{"compound": "Ag2InGaSe4", "space_group": "I-4", "experiment": "AgGa0.5In0.5Se2 (alloy, I-42d): band gap 1.4 eV (optical transmission edge)", "method": "DFT (PBEsol)", "remark": "doubtful: the gap is so narrow that the bands may be crossed or inverted", "calculated band gap [eV]": 0.05}
{"compound": "NTaZr", "space_group": "P4/nmm", "method": "DFT (PBEsol)", "calculated band gap [eV]": 0.00}
{"compound": "Cd2HgSeTe2", "space_group": "P3m1", "system": "(11-20) surface, 6.7 Å film", "method": "HSEsol", "calculated band gap [eV]": 1.94}
{"compound": "Li2AuP", "space_group": "P63/mmc", "system": "(0001) surface, 7.8 Å film", "method": "DFT (PBEsol)", "calculated band gap [eV]": 0.00}
{"compound": "Al₂InN₅Sc₂", "space_group": "Imm2", "method": "r2SCAN meta-GGA", "calculated band gap [eV]": 1.82}
{"compound": "ordered In₀.₅Ga₀.₅Sb", "space_group": "P3m1", "experiment": "In0.5Ga0.5Sb (alloy, F-43m): band gap 0.43 eV", "method": "PBE+D3(BJ)", "calculated band gap [eV]": 0.00}
{"compound": "rocksalt ClLi (001)", "system": "15.4 Å film", "experiment": "bulk ClLi (Fm-3m): band gap 9.4 eV", "method": "HSE06@PBE", "calculated band gap [eV]": 7.12}
{"compound": "rutile HfO₂ (001)", "system": "6.4 Å film", "experiment": "bulk HfO2 (phase not stated): band gap 5.5 eV (approximate)", "method": "HSE06 hybrid DFT", "calculated band gap [eV]": 5.73}